DFT results

| formula | symmetry | system | theory | calculated direct gap Eg,dir [eV] | experimental value |
|---|---|---|---|---|---|
| Sr3Pb3Nb4S16 | C2/m | on the lattice of Ba3Pb3Nb4S16 | HSE06@PBE | 2.704 | - |
| MgCdZn3O5 | R3m | +3% biaxial strain in the (10-10) plane | DFT (LDA) | 0.258 | - |
| GaSb | - | - | B3PW91 | 0.623 | band gap 0.8 eV (80 K, optical absorption edge) |
| Al2PAs | P3m1 | - | DFT-HSE06 | 2.711 | - |